Computed values

TiSi₃O₈ (No. 160), under uniaxial strain of -1.5% in the [1-100] direction; GGA-PBEsol (remark: doubtful); mean electron mass: 5.36 m_e
HZO (No. 65); GGA-PBEsol; energy relative to the Pc structure: 66.62 meV/atom
tetragonal BaTiO3 (P4mm), -2.4% biaxial strain in the (110) plane; rigid-ion Morse (force field) (remark: doubtful); volume: 12 Å³/atom; vs expt.: unstrained BaTiO3 (P4mm): volume = 12.86 Å³/atom (diffraction)
Sc₃In₂Ga₃ (No. 187), under uniaxial strain of +2% in the [0001] direction; CHGNet 0.3.0 (machine-learned potential); energy relative to the unstrained cell: 1.656 meV/atom; uniaxial stress, positive in tension: 1.320 GPa